DFT results

We ran HSE on Ag$_{3}$Si (space group #65) and found that its calculated band gap is 0.00 eV.

We ran r²SCAN on Br$_{2}$I$_{4}$InK$_{2}$Sc (space group #2) (in the Rb$_{2}$ScInI$_{4}$Br$_{2}$ lattice) (remark: without LO-TO splitting) and found that its highest zone-center phonon frequency is 236 cm-1.

When Cu3Au-type PbPt$_{3}$ is calculated with PET-MAD-S 1.6 (machine-learned potential), the volume is 17.3 Å³/atom. In experiments on PbPt3 (Pm-3m), the volume is 16.71 Å³/atom (diffraction).

When SnGe3C4 (space group Amm2) is calculated with HSE, the calculated band gap is 2.79 eV.

We ran r²SCAN on MgCd2HgS4 (space group I-42m) (remark: without LO-TO splitting) and found that its highest zone-center phonon frequency is 344 cm-1.

When Ba$_{2}$BiIn$_{6}$Sb (space group #38) is calculated with r²SCAN, the volume is 32.7 Å³/atom.

We ran PET-OMAD-S (machine-learned potential) on In$_{3}$SbTe$_{6}$Y$_{2}$ (space group #8) and found that its bulk modulus is 28 GPa.

When LiMoNaSe$_{4}$ (space group #82) is calculated with DFT-LDA (remark: doubtful: it relaxed to a cell whose proportions differ from the given one's by over 8%), the volume is 27.7 Å³/atom.

We ran optB88-vdW on ordered ZrS$_{0.5}$Se$_{0.5}$Te (space group #156) (under uniaxial strain of +0.8% in the [11$\bar{2}$0] direction) and found that its density of states within about 0.2 eV of the Fermi level is 0.524 states/eV per atom, its energy relative to the unstrained cell is 0.231 meV/atom and its uniaxial stress, positive in tension is 0.415 GPa.

We ran HSE on AlLiS$_{2}$ (space group #122) and found that its formation energy is -1.41 eV/atom.

We ran HSE on SeTi (space group #187) and found that its lowest optical phonon at the zone centre (negative if imaginary) is 266.1 cm⁻¹.

When GeZr (space group #225) is calculated with PET-MAD-S 1.6 (machine-learned potential), the formation energy is -0.78 eV/atom.

When RbLi2SbBr6 (space group R-3) (+1.6% biaxial strain in the (0001) plane) is calculated with HSE, the volume is 35.7 Å³/atom.

When Al$_{4}$N$_{3}$P (space group #6) (+3% (001) biaxial strain, out-of-plane dimension fixed) is calculated with r²SCAN (remark: without LO-TO splitting), the highest zone-center phonon frequency is 685 cm-1.

When KMgSb (space group #129) is calculated with r²SCAN, the lattice constant a is 4.821 Å, the lattice constant c is 8.252 Å, the density is 3.207 g/cm³ and the mean distance to the nearest neighbour is 3.157 Å. As measured, KMgSb (P4/nmm) has a = 4.812, c = 8.202 Å.

We ran PET-OMAD-S (machine-learned potential) on Al$_{2}$LaPt$_{3}$ (space group #191) (applied [0001]–[11$\bar{2}$0] shear of +4.5%) and found that its energy relative to the unstrained cell is 6.910 meV/atom and its shear stress is 2.727 GPa.

When Al$_{6}$InN$_{7}$ (space group #160) (under uniaxial strain of -0.5% in the [0001] direction) is calculated with r²SCAN, the volume is 11.1 Å³/atom.

When Br$_{6}$Li$_{2}$SbTl (space group #148) is calculated with optB88-vdW, the volume is 33.0 Å³/atom.

We ran r2SCAN+rVV10 on CaLaNi$_{2}$Si$_{4}$ (space group #38) (under 6 GPa pressure) and found that its density of states within about 0.2 eV of the Fermi level is 0.384 states/eV per atom.

When CsInO$_{2}$ (space group #166) is calculated with r²SCAN, the formation energy is -1.63 eV/atom.

When orthorhombic PW ((010) biaxial strain, ε = +1%) is calculated with r²SCAN (remark: without LO-TO splitting), the highest zone-center phonon frequency is 415 cm-1.

We ran HSEsol on GeO$_{4}$Zn$_{2}$ (space group #121) and found that its calculated smallest direct gap is 3.854 eV. When GeO4Zn2 (R-3) is measured, the band gap is 4.9 eV (300 K).

We ran HSEsol on GeC (space group P-6m2) (-3% biaxial strain in the (0001) plane) and found that its calculated band gap is 0.98 eV.

We ran PET-OMat-S (machine-learned potential) on I$_{6}$Na$_{2}$PbSr (space group #146) and found that its volume is 43.3 Å³/atom.